First-principles data

According to HSE06@PBE, InAlP2 (P-4m2) has a calculated VBM–CBM gap of 2.26 eV. Measurements on In0.5Al0.5P (zincblende random alloy, F-43m) find a smallest direct gap of 2.6 eV (film, low-temperature optical absorption).
According to DFT-PBE, WO3 (Pm-3m) (remark: doubtful) has an orientationally averaged effective hole mass (harmonic average) of 1.732 m₀.
At the DFT-PBE level, NbSbTe8 (P422) (1/1 superlattice) shows a ρ_calc of 5.885 g/cm3, an average nearest-neighbor distance of 2.945 Å, a lattice constant a of 6.678 Å, a c-axis length of 7.816 Å, an average nearest-neighbor distance around Nb (CN = 8) of 2.918 Å and an average nearest-neighbor distance around Sb (CN = 8) of 3.195 Å.
At the DFT-r2SCAN level, an atomically thin sheet of molybdenum telluride (MoTe2) (remark: doubtful: it includes the strain energy of another functional's geometry) shows a heat of formation of -0.31 eV atom⁻¹.
At the PET-OMat-S (machine-learned potential) level, titanium nickel silicide (TiNiSi) (F-43m) shows a polycrystalline P-wave velocity of 7.088 km/s, a transverse acoustic velocity vT in polycrystalline form of 4.178 km/s and a θD from the mean sound velocity of 565.9 K.
According to DFT-PBEsol, wurtzite InSb has a V/N of 34.2 Å3/atom. In experiments on InSb (F-43m), the volume is 33.98 Å³/atom (diffraction).
According to rev-vdW-DF2, 6R-TaS2 (R3m) has a density of states N(E) averaged over approximately EF ± 0.4 eV of 0.512 states/eV per atom.
At the r2SCAN+D3(BJ) level, an atomically thin sheet of copper iodide (CuI) (two monolayers in the same orientation, iodine above copper) shows an electron affinity of 2.61 eV.